Calculated properties

1. NiSO4·H2O (space group C2/c): rVV10 K0 70 GPa [observed: bulk modulus = 60 GPa (monoclinic kieserite type (alpha), high-pressure crystallography)]
2. Sr(NO3)2 (space group Pa-3), on the r2SCAN structure: r2SCAN with independent particles and r2SCAN's gap, at long wavelengths refractive index (RI) 1.71, double refraction 0.000 [observed: refractive index = 1.567 (cubic, at 589 nm)]